Computed values

compound & space group & theory & lattice parameter along the a axis [angstrom] & b lattice parameter [angstrom] & lattice constant c [angstrom] & measured \\
\hline
orthorhombic CsTmZnTe3 (cesium thulium zinc telluride) & Cmcm, #63 & PBE & 4.405 & 17.342 & 11.640 & a = 4.347, b = 16.712, c = 11.516 Å (153 K, diffraction, on the paper's own axes) \\